r2SCAN gives NaRuF6 (R-3) (+1% biaxial strain in the (0001) plane) (remark: doubtful: two programs disagree under PBEsol) a lowest optical phonon at the zone centre (negative if imaginary) of 79.28 cm⁻¹.
optB88-vdW predicts that monoclinic Hf2ZrS5Se (Cm) has a hole mass (harmonic mean over directions) of 0.720 m_e.
PET-MAD-S 1.6 (machine-learned potential) predicts that tetragonal Sc2GeMoO8 (I-4) has a bulk modulus of 170 GPa.
PBEsol gives cubic Hf3VC4 (Pm-3m) a volume of 11.4 Å³/atom.
HSE06 predicts that Ba2HFI2 (P-4m2) (-0.8% uniaxial strain along [110]) has a calculated band gap of 4.43 eV.
In the lab, NbCo2Ga (Fm-3m) shows a saturation moment per atom of 0.3475 μB. PBEsol gives tetragonal NbCo2Ga (I4/mmm) a net magnetic moment of 0.50 μB/atom.
WC gives hexagonal Ti4InAl (P-6m2) (remark: doubtful: it includes the strain energy of another functional's geometry) a formation energy of -0.22 eV/atom.
HSE06 predicts that rhombohedral La2PtAl3 (R-3m) (at 2 GPa) has a density of states within about 0.2 eV of the Fermi level of 0.426 states/eV per atom.
PBEsol predicts that trigonal Nb2Mo2CN3 (P3m1) has a bulk modulus of 351 GPa.
MS1 predicts that trigonal Ag3In2 (P-3m1) has a density of states within about 0.2 eV of the Fermi level of 0.257 states/eV per atom.
r2SCAN+rVV10 predicts that tetragonal CuZnAl4 (I41/amd) has a density of states within about 0.4 eV of the Fermi level of 0.236 states/eV per atom.
PBEsol predicts that trigonal VInPF6 (P3) (remark: doubtful: two programs disagree under PBEsol) has a volume of 20.7 Å³/atom.
GFN1-xTB (tight binding) predicts that trigonal Ga3Al2BAs6 (P3m1) (+1.6% biaxial strain in the (0001) plane, other dimensions held) (remark: without LO-TO splitting) has a highest zone-center phonon frequency of 577 cm-1.
r2SCAN predicts that K2TiTeO6 (Fm-3m) (remark: doubtful) has a hole mass (harmonic mean over directions) of 1.283 m_e.
PBEsol gives orthorhombic SrCdCu4O6 (Pmm2) (+1.2% biaxial strain in the (001) plane) a volume of 12.5 Å³/atom.
When unstrained MnTe (NiAs type, P63/mmc) is measured, the band gap is 1.3 eV. HSE06 gives orthorhombic manganese(II) telluride (MnTe) (Cmc21) (+2.4% biaxial strain in the (100) plane) a calculated band gap of 2.76 eV.
r2SCAN gives monoclinic RbKTe5 (Cm) (remark: doubtful) a static dielectric constant of 22.2.
In the lab, CsPbCO3F (P-6m2) shows a highest zone-centre phonon of 1407 cm⁻¹ (vibrational spectroscopy). PBEsol predicts that CsPbCO3F (P-6m2) (remark: without LO-TO splitting) has a highest zone-center phonon frequency of 1412 cm-1.
HSEsol predicts that hexagonal BaZnGe (P63/mmc) (+2.4% biaxial strain in the (0001) plane, other dimensions held) has a lowest optical phonon at the zone centre (negative if imaginary) of 63.94 cm⁻¹.
PBEsol gives monoclinic Zn2Si2PAs3 (C2) (+3% biaxial strain in the (001) plane) (remark: doubtful) a mean electronic relative permittivity of 12.96 and a long-wavelength refractive index (mean over directions) of 3.600.
PBEsol predicts that orthorhombic CsAlSeS (Ama2) has a calculated band gap of 3.01 eV.
PBEsol predicts that triclinic In4Al3GaO12 (P-1) has a lowest optical phonon at the zone centre (negative if imaginary) of 92.77 cm⁻¹, a mean electronic relative permittivity of 4.570 and a long-wavelength refractive index (mean over directions) of 2.138.
HSE06 predicts that LaPtNiSi (R3m) has a volume of 18.9 Å³/atom.
SCAN+rVV10 gives monoclinic Sn3S2I2 (C2/m) a volume of 32.8 Å³/atom.